First-principles data

Ca2N [R-3m] by vdW-DF-cx -> bulk modulus 36 GPa; vs experiment: bulk modulus = 45 GPa (synchrotron powder XRD in a diamond-anvil cell at room temperature)
delafossite AgGaO2 [R-3m, No. 166] by r2SCAN+rVV10 -> formation energy per atom -1.47 eV per atom
face-centered cubic Pd by MS2 -> spin moment at the Pd site 0.49 μ_B
CoPS3 [C2/m] by PBEsol -> net magnetization 0.00 μB per atom
B1 ZrC by r2SCAN+D3 -> single-crystal elastic constant C33 489 GPa, single-crystal elastic constant C44 167 GPa, single-crystal elastic constant C66 167 GPa; vs experiment: C44 = 159 GPa (rock salt, single crystal)
K2Si4O9 [P6_3/m, No. 176] by r²SCAN -> V/N 12.0 Å³/atom; vs experiment: volume = 12.00 Å³/atom (diffraction)
Al2W3O12 [Pbcn, No. 60] by PBE+D3 (remark: D3 may have made this false; the highest of several in any direction) -> ω_LO(q → 0) 1032 1/cm
Ag2MoO4 [Fd-3m], on the r2SCAN structure by mBJ -> theoretical electronic band gap 2.95 eV; vs experiment: optical gap = 3.38 eV (the highest of five samples, the lowest being 3.30 eV, at an unstated temperature, by diffuse reflectance, on a powder)
CuAu-type NbIr by r²SCAN -> cohesive energy (E_c) 7.34 eV per atom
crednerite (CuMnO2) by BEEF-vdW, Reuss's bound, as under hydrostatic pressure -> bulk modulus 78 GPa; vs experiment: bulk modulus = 116 GPa (monoclinic distorted delafossite, powder, synchrotron XRD in diamond anvil cell)
B27 FeB by HSE06+D3 -> a-axis length 5.565 Å, b-axis length 2.937 Å, unit-cell edge length c 4.169 Å; vs experiment: a = 5.51, b = 2.95, c = 4.06 Å (powder, room-temperature XRD, on the paper's own axes)
NaI [Fm-3m] by r2SCAN+D4 -> rigidity modulus μ of the isotropic aggregate 10.5 GPa, Young's modulus (isotropic average) 26.4 GPa, orientation-averaged Poisson's ratio 0.254, single-crystal elastic constant C11 37.8 GPa, single-crystal elastic constant C12 8.0 GPa, single-crystal elastic constant C13 8.0 GPa; vs experiment: shear modulus = 8.6 GPa (rock salt, single crystal, 295 K, Hill average of single-crystal constants, ultrasonic pulse), Young's modulus = 22 GPa, Poisson's ratio = 0.28 (single crystal, 300 K, isotropic average of handbook single-crystal elastic constants), C11 = 30.3 GPa (295 K), C12 = 8.9 GPa (NaCl type, single crystal, 298 K)
ErPt3 [Pm-3m] by LDA -> V/N 16.1 Å³/atom; vs experiment: volume = 16.63 Å³/atom (diffraction)
wulfenite (PbMoO4) [I41/a] by rev-vdW-DF2 -> formation energy per atom -1.95 eV per atom; vs experiment: formation enthalpy = -1051.9 kJ/mol (wulfenite, 298.15 K)
Ba2B10O17 [P-1, No. 2], using the r²SCAN-relaxed structure by G0W0 from r2SCAN, plus r2SCAN's shift by spin-orbit coupling -> theoretical electronic band gap 9.02 eV
CdO [Fm-3m, No. 225] by r2SCANh -> theoretical electronic band gap 0.83 eV; vs experiment: optical gap = 2.29 eV (polycrystal, direct, Burstein-shifted, electron concentration 0.9 to 1.6e20 cm-3, photocurrent quantum yield spectra)